w-BN; LDA; cell length a: 2.523 Å; unit cell dimension c: 4.175 Å; calculated density: 3.580 g/cc; average nearest-neighbor distance: 1.548 Å; N–neighbour distance averaged over the 4 closest atoms: 1.552 Å; vs experiment: a = 2.55, c = 4.213 Å (w-BN, 298 K, X-ray structural analysis), density = 3.48 g/cm³ (wurtzite, 300 K)
body-centered cubic Mo, (110) face, slab thickness = 15.5 Å; PBEsol; E_vac − E_F: 4.7 eV; vs experiment: work function = 4.95 eV ((110) face)
tetragonal CaYAsS (space group P4/mmm, #123), (110) face, slab thickness = 5.7 Å; revPBE; ionization potential (IP): 4.0 eV
GeSiO4 (space group P21), (001) surface, 7.1 Å film; HSE06@PBE; theoretical minimum direct band gap: 4.593 eV
α-quartz SiO2; RPBE; theoretical energy gap: 5.7 eV; vs experiment: band gap = 9.0 eV (quartz, approximate)
TiMoTe2Se2, 2D sheet; revPBE (remark: doubtful: it includes the strain energy of another functional's geometry); alloy formation energy referenced to the corresponding TiMoSe4 and TiMoTe4 sheets: -5.114 meV atom⁻¹
trigonal LiCu3In2 (space group P-3m1, #164); r2SCAN; average DOS within approximately ±0.4 eV of the Fermi level: 0.359 states/eV per atom
orthorhombic ZrGeTe4 (space group Cmc2_1, #36), (110) face, slab thickness = 11.5 Å; PBE; theoretical minimum direct band gap: 0.541 eV
orthorhombic WCr2Si6 (space group C222, #21), (001) face, slab thickness = 12.8 Å; PBE (remark: doubtful); E_vac − E_F: 4.3 eV
monoclinic W2S3Se (space group Pm, #6), 2D sheet, 2 ML; LDA (remark: doubtful); CBM depth below vacuum: 3.9 eV
Cs4Ag3AuO4 (space group Fmm2); SevenNet-l3i5 (machine-learned potential); Hill shear modulus: 8.62 GPa; Young's modulus (Voigt–Reuss–Hill average): 22.95 GPa; highest Γ-point phonon frequency of the simulation cell: 502.6 cm⁻¹; mixing enthalpy with respect to I4/mmm CsAuO and I4/mmm CsAgO: -5.830 meV atom⁻¹; polycrystalline Poisson's ratio ν (Hill average): 0.331; polycrystalline longitudinal sound velocity: 2.515 km s⁻¹
greenockite (CdS); HSE06@PBE; theoretical energy gap: 2.0 eV; vs experiment: band gap = 2.42 eV (bulk)